DFT results

When Ta2N (space group I41/amd) is calculated with DFT (PBEsol), the computed band gap E_g is 0.00 eV. Experiment gives Ta2N (hexagonal, P63/mmc) a band gap of 0 eV (metallic, no gap).
When PtNiGe2 (space group Pmn21) is calculated with LDA+SOC, the computed band gap E_g is 0.00 eV.
When BaTiO3 (space group Amm2) (+1.5% biaxial strain in the (001) plane, other dimensions held) is calculated with HSE06 hybrid DFT, the computed band gap E_g is 3.92 eV. As measured, unstrained BaTiO3 (perovskite, P4mm) has a band gap of 3.3 eV (approximate).
We ran DFT (PBEsol) on anti-NiAs-type niobium mononitride (+1% uniaxial strain along [0001]) and found that its computed band gap E_g is 0.00 eV. As measured, unstrained NbN (Fm-3m) has a band gap of 0 eV (a metal, no gap).
We ran rev-vdW-DF2 on copper gallium oxide (space group Cmc21) (+1% biaxial strain in the (001) plane) and found that its computed band gap E_g is 0.00 eV. Experiment gives unstrained CuGaO2 (phase not stated) an optical gap of 3.6 eV (direct absorption edge, at F and L points).
We ran HSE06 hybrid DFT on ScGaN2 (space group P3m1) (on the lattice of ScAlN2) and found that its computed band gap E_g is 3.57 eV.
We ran BLYP on cubic ZrO2 (space group Fm-3m) and found that its computed band gap E_g is 3.20 eV. As measured, ZrO2 (Fm-3m) has a band gap of 5.8 eV (cubic fluorite, indirect).
We ran DFT (PBE) on HfZrSi2O8 (space group Pm) (on the lattice of HfZrTi2O8) and found that its computed band gap E_g is 4.09 eV.
When Mg3ZnO4 (space group Cmmm) is calculated with DFT (PBE), the computed band gap E_g is 3.18 eV.
We ran HSE06@PBE on Ga3AlP4 (space group Amm2) (at 1.5 GPa) and found that its computed band gap E_g is 2.24 eV.
We ran r2SCAN meta-GGA on Al2GeSiO7 (space group Cm) and found that its computed band gap E_g is 4.13 eV.
We ran HSE03 on In3Al2As5 (space group R3m) and found that its computed band gap E_g is 0.74 eV.
When Mg3S2Se (space group P3m1) (at 3 GPa) is calculated with PBE0, the computed band gap E_g is 4.66 eV.
We ran HSE03 on Pb7S4Se3 (space group R-3m) (-3% uniaxial strain along [11-20]) and found that its computed band gap E_g is 0.27 eV.
When tungsten disulphide (space group P63/mmc) (+2.4% biaxial strain in the (0001) plane) is calculated with r2SCAN+D3(BJ)-ATM, the computed band gap E_g is 0.76 eV. Experiment gives WS2 (layered van der Waals crystal, P63/mmc) a band gap of 1.4 eV (300 K, ionic liquid-gated ambipolar transistor transfer curves).
When Ti3AuC (space group Pm-3m) is calculated with rSCAN, the computed band gap E_g is 0.00 eV.
We ran HSE06 hybrid DFT on magnesium germanium nitride (space group R3m) (at 10 GPa) and found that its computed band gap E_g is 1.74 eV. In the lab, MgGeN2 (Pna21) shows a band gap of 4.28 eV (film, optical transmittance).
We ran HSE06@PBE on KLiTa2O6 (space group R3) and found that its computed band gap E_g is 4.67 eV.
When hafnium orthosilicate (space group F-43m) (on the lattice of GeSiO4) is calculated with DFT (PBE), the computed band gap E_g is 4.99 eV. In the lab, unstrained HfSiO4 (amorphous) shows a band gap of 6.0 eV.
We ran DFT-LDA on AgAsBr4 (space group R-3m) and found that its computed band gap E_g is 0.00 eV.
We ran DFT-LDA on Mo4S3Se4Te (space group Cm) (+1.6% uniaxial strain along [010]) and found that its computed band gap E_g is 0.48 eV.
When CaZnO2 (space group P-4m2) is calculated with PBE0@PBE, the computed band gap E_g is 3.63 eV.
When NiAgSi4 (space group P4/mmm) (-3% biaxial strain in the (001) plane, other dimensions held) is calculated with DFT (PBE), the computed band gap E_g is 0.00 eV.
When InScO3 (space group R32) is calculated with HSE06 hybrid DFT, the computed band gap E_g is 4.49 eV.